Boltzmann equation in the hybrid HSE06 predicts that YMoO3 (Pnma) has an off-diagonal fraction κ_OD/κ_L at room temperature from phonon Boltzmann transport at the HSE06 level of 22.51 % and a HSE06-BTE average phonon linewidth normalized by frequency at room temperature of 4.35 %.

Boltzmann equation in the hybrid HSE06 gives BaLuCuS3 (Cmcm) an off-diagonal fraction κ_OD/κ_L at room temperature from phonon Boltzmann transport at the HSE06 level of 5.06 %, a highest-to-lowest directional ratio of lattice thermal conductivity κ_l at room temperature obtained by solving the BTE with HSE06 of 2.22, a smallest eigenvalue of κ_lat (HSE06, phonon BTE, T = 300 K) of 1.75 W m⁻¹ K⁻¹, a HSE06-BTE average phonon linewidth normalized by frequency at room temperature of 1.93 % and an average lattice thermal conductivity at room temperature (HSE06) of 2.58 W m⁻¹ K⁻¹.

Boltzmann equation in the hybrid HSE06 gives triclinic Mg₄TiN₄ (#2) an off-diagonal fraction κ_OD/κ_L at room temperature from phonon Boltzmann transport at the HSE06 level of 4.77 %, a highest-to-lowest directional ratio of lattice thermal conductivity κ_l at room temperature obtained by solving the BTE with HSE06 of 1.23, a smallest eigenvalue of κ_lat (HSE06, phonon BTE, T = 300 K) of 11.83 W m⁻¹ K⁻¹, a HSE06-BTE average phonon linewidth normalized by frequency at room temperature of 1.17 % and an average lattice thermal conductivity at room temperature (HSE06) of 12.9 W m⁻¹ K⁻¹.

Boltzmann equation in the hybrid HSE06 predicts that tetragonal ordered LiMg₀.₅Cd₀.₅P (#115) has an off-diagonal fraction κ_OD/κ_L at room temperature from phonon Boltzmann transport at the HSE06 level of 4.27 %, a highest-to-lowest directional ratio of lattice thermal conductivity κ_l at room temperature obtained by solving the BTE with HSE06 of 1.25, a smallest eigenvalue of κ_lat (HSE06, phonon BTE, T = 300 K) of 3.14 W m⁻¹ K⁻¹, a HSE06-BTE average phonon linewidth normalized by frequency at room temperature of 2.19 % and an average lattice thermal conductivity at room temperature (HSE06) of 3.67 W m⁻¹ K⁻¹.

Boltzmann equation in the hybrid HSE06 predicts that orthorhombic Ga₂AlN₃ (#44) has an off-diagonal fraction κ_OD/κ_L at room temperature from phonon Boltzmann transport at the HSE06 level of 0.08 %, a highest-to-lowest directional ratio of lattice thermal conductivity κ_l at room temperature obtained by solving the BTE with HSE06 of 1.32, a smallest eigenvalue of κ_lat (HSE06, phonon BTE, T = 300 K) of 115.28 W m⁻¹ K⁻¹, a HSE06-BTE average phonon linewidth normalized by frequency at room temperature of 0.33 % and an average lattice thermal conductivity at room temperature (HSE06) of 128.6 W m⁻¹ K⁻¹.

Boltzmann equation in the hybrid HSE06 gives monoclinic Li₂SnSe₃ (#9) an off-diagonal fraction κ_OD/κ_L at room temperature from phonon Boltzmann transport at the HSE06 level of 2.96 %, a highest-to-lowest directional ratio of lattice thermal conductivity κ_l at room temperature obtained by solving the BTE with HSE06 of 1.60, a smallest eigenvalue of κ_lat (HSE06, phonon BTE, T = 300 K) of 2.54 W m⁻¹ K⁻¹, a HSE06-BTE average phonon linewidth normalized by frequency at room temperature of 1.87 % and an average lattice thermal conductivity at room temperature (HSE06) of 3.1 W m⁻¹ K⁻¹.

Boltzmann equation in the hybrid HSE06 gives trigonal GaGeO₃ (#162) an off-diagonal fraction κ_OD/κ_L at room temperature from phonon Boltzmann transport at the HSE06 level of 1.62 %, a highest-to-lowest directional ratio of lattice thermal conductivity κ_l at room temperature obtained by solving the BTE with HSE06 of 1.41, a smallest eigenvalue of κ_lat (HSE06, phonon BTE, T = 300 K) of 20.32 W m⁻¹ K⁻¹, a HSE06-BTE average phonon linewidth normalized by frequency at room temperature of 1.29 %, a mean phonon thermal conductivity at room temperature from Boltzmann transport with the HSE06 hybrid functional of 25.93 W m⁻¹ K⁻¹ and an orientation-averaged phonon thermal conductivity at room temperature for a crystallite size of 20 nm, calculated with the HSE06 hybrid functional of 5 W m⁻¹ K⁻¹.

Boltzmann equation in the hybrid HSE06 predicts that orthorhombic MgVO₃ (#63) has an off-diagonal fraction κ_OD/κ_L at room temperature from phonon Boltzmann transport at the HSE06 level of 2.10 % and a HSE06-BTE average phonon linewidth normalized by frequency at room temperature of 1.52 %.

Boltzmann equation in the hybrid HSE06 predicts that trigonal ordered Cd₀.₂₅Zn₀.₇₅S (#156) has an off-diagonal fraction κ_OD/κ_L at room temperature from phonon Boltzmann transport at the HSE06 level of 0.68 %, a highest-to-lowest directional ratio of lattice thermal conductivity κ_l at room temperature obtained by solving the BTE with HSE06 of 1.28, a smallest eigenvalue of κ_lat (HSE06, phonon BTE, T = 300 K) of 11.24 W m⁻¹ K⁻¹, a HSE06-BTE average phonon linewidth normalized by frequency at room temperature of 1.87 % and an average lattice thermal conductivity at room temperature (HSE06) of 13.3 W m⁻¹ K⁻¹.

Boltzmann equation in the hybrid HSE06 predicts that CuHg2GaS4 (I-4) has an off-diagonal fraction κ_OD/κ_L at room temperature from phonon Boltzmann transport at the HSE06 level of 7.14 %, a highest-to-lowest directional ratio of lattice thermal conductivity κ_l at room temperature obtained by solving the BTE with HSE06 of 1.13, a smallest eigenvalue of κ_lat (HSE06, phonon BTE, T = 300 K) of 1.32 W m⁻¹ K⁻¹, a HSE06-BTE average phonon linewidth normalized by frequency at room temperature of 3.59 % and an average lattice thermal conductivity at room temperature (HSE06) of 1.43 W m⁻¹ K⁻¹.

Boltzmann equation in the hybrid HSE06 gives chalcopyrite ZnSnP₂ (#122) an off-diagonal fraction κ_OD/κ_L at room temperature from phonon Boltzmann transport at the HSE06 level of 0.53 %, a highest-to-lowest directional ratio of lattice thermal conductivity κ_l at room temperature obtained by solving the BTE with HSE06 of 1.05, a smallest eigenvalue of κ_lat (HSE06, phonon BTE, T = 300 K) of 36.91 W m⁻¹ K⁻¹, a HSE06-BTE average phonon linewidth normalized by frequency at room temperature of 0.36 % and an average lattice thermal conductivity at room temperature (HSE06) of 37.6 W m⁻¹ K⁻¹. Experiment gives ZnSnP2 (I-42d) a thermal conductivity of 4.2 W/(m K) (polycrystal, 300 K, flash thermal diffusivity).

Boltzmann equation in the hybrid HSE06 gives orthorhombic CaTaO₂N (#26) an off-diagonal fraction κ_OD/κ_L at room temperature from phonon Boltzmann transport at the HSE06 level of 18.00 %, a highest-to-lowest directional ratio of lattice thermal conductivity κ_l at room temperature obtained by solving the BTE with HSE06 of 1.27, a smallest principal value of the lattice thermal conductivity tensor at room temperature (HSE06) of 3.19 W m⁻¹ K⁻¹, a HSE06-BTE average phonon linewidth normalized by frequency at room temperature of 2.70 % and a mean phonon thermal conductivity at room temperature from Boltzmann transport with the HSE06 hybrid functional of 3.73 W m⁻¹ K⁻¹.

Boltzmann equation in the hybrid HSE06 predicts that monoclinic ordered SrSe₀.₂₅S₀.₇₅ (#12) has an off-diagonal fraction κ_OD/κ_L at room temperature from phonon Boltzmann transport at the HSE06 level of 2.82 %, a highest-to-lowest directional ratio of lattice thermal conductivity κ_l at room temperature obtained by solving the BTE with HSE06 of 1.24, a smallest eigenvalue of κ_lat (HSE06, phonon BTE, T = 300 K) of 5.11 W m⁻¹ K⁻¹, a HSE06-BTE average phonon linewidth normalized by frequency at room temperature of 1.35 %, a mean phonon thermal conductivity at room temperature from Boltzmann transport with the HSE06 hybrid functional of 5.77 W m⁻¹ K⁻¹ and an orientation-averaged phonon thermal conductivity at room temperature for a crystallite size of 20 nm, calculated with the HSE06 hybrid functional of 2.18 W m⁻¹ K⁻¹.

Boltzmann equation in the hybrid HSE06 gives triclinic FeSi₄P₄ (#1) an off-diagonal fraction κ_OD/κ_L at room temperature from phonon Boltzmann transport at the HSE06 level of 0.17 %, a highest-to-lowest directional ratio of lattice thermal conductivity κ_l at room temperature obtained by solving the BTE with HSE06 of 1.21, a smallest eigenvalue of κ_lat (HSE06, phonon BTE, T = 300 K) of 44.36 W m⁻¹ K⁻¹, a HSE06-BTE average phonon linewidth normalized by frequency at room temperature of 0.25 % and an average lattice thermal conductivity at room temperature (HSE06) of 48.4 W m⁻¹ K⁻¹.

Boltzmann equation in the hybrid HSE06 gives CuZn2GaTe4 (I-42m) an off-diagonal fraction κ_OD/κ_L at room temperature from phonon Boltzmann transport at the HSE06 level of 1.26 %, a highest-to-lowest directional ratio of lattice thermal conductivity κ_l at room temperature obtained by solving the BTE with HSE06 of 1.04, a smallest eigenvalue of κ_lat (HSE06, phonon BTE, T = 300 K) of 10.51 W m⁻¹ K⁻¹, a HSE06-BTE average phonon linewidth normalized by frequency at room temperature of 1.06 %, a mean phonon thermal conductivity at room temperature from Boltzmann transport with the HSE06 hybrid functional of 10.67 W m⁻¹ K⁻¹ and an orientation-averaged phonon thermal conductivity at room temperature for a crystallite size of 20 nm, calculated with the HSE06 hybrid functional of 2.2 W m⁻¹ K⁻¹.

Boltzmann equation in the hybrid HSE06 predicts that ScAlN2 (Pmc21) has an off-diagonal fraction κ_OD/κ_L at room temperature from phonon Boltzmann transport at the HSE06 level of 0.32 %, a highest-to-lowest directional ratio of lattice thermal conductivity κ_l at room temperature obtained by solving the BTE with HSE06 of 1.53, a smallest eigenvalue of κ_lat (HSE06, phonon BTE, T = 300 K) of 40.25 W m⁻¹ K⁻¹, a HSE06-BTE average phonon linewidth normalized by frequency at room temperature of 0.55 % and an average lattice thermal conductivity at room temperature (HSE06) of 53.45 W m⁻¹ K⁻¹.